DFT results

Q: What does DFT-LDA give for Pb2HfZrS6 [Pmm2] (remark: doubtful)?
A: The electron band mass is 0.39 m_0.

Task: estimate the PET-OMAD-S (machine-learned potential) result for LiBi6Se8 [R-3].
Answer: minimum optical phonon frequency ω_min at the Γ point (imaginary modes negative) 32.58 1/cm

Task: estimate the MACE-MPA-0 (machine-learned potential) result for ordered Ga0.75Al0.25As [Amm2] (+4.5% shear strain between [100] and [010]).
Answer: minimum optical phonon frequency ω_min at the Γ point (imaginary modes negative) 59.26 1/cm

Q: What does GGA-PBEsol give for LiAuSe [P63/mmc]?
A: The formation energy from the elements is -0.48 eV atom⁻¹.

Task: estimate the MACE-MPA-0 (machine-learned potential) result for NaLiCu2Se2 [P4mm] (-3% uniaxial strain along [001]) (remark: without LO-TO splitting).
Answer: highest-frequency Γ mode without LO–TO splitting 205 1/cm

Experiment gives CaMg2Bi2 (P-3m1) a volume of 29.57 Å³/atom (173 K, diffraction).
Q: What does PBE+D3(BJ) give for CaMg2Bi2 [P-3m1]?
A: The volume per atom is 29.5 A^3/atom.

Q: What does GGA-PBEsol give for NaMnP [P4/nmm] (-1% biaxial strain in the (100) plane)?
A: The volume per atom is 15.9 A^3/atom.

Q: What does GGA-PBEsol give for PtNi3GeSi3 [Pm] (-3% uniaxial strain along [100])?
A: The volume per atom is 12.8 A^3/atom.

Measurements on Li2O (Fm-3m) find a volume of 8.22 Å³/atom (diffraction).
Q: What does RPBE give for lithia [Pn-3m]?
A: The volume per atom is 12.9 A^3/atom.

Measurements on In0.5Ga0.5As (alloy, F-43m) find a band gap of 0.75 eV.
Task: estimate the HSE06+D3(BJ) result for ordered In0.5Ga0.5As [P3m1].
Answer: theoretical smallest valence-to-conduction band gap at the same k-point 0.451 eV

When TlCl (Pm-3m) is measured, the volume is 29.68 Å³/atom (diffraction).
Task: estimate the r2SCAN+rVV10 result for thallous chloride [Cmcm].
Answer: volume per atom 29.4 A^3/atom

Task: estimate the PW91 result for CuGaS2 [R3m] (remark: doubtful: it includes the strain energy of another functional's geometry).
Answer: ΔE relative to I-42d 176.5 meV/atom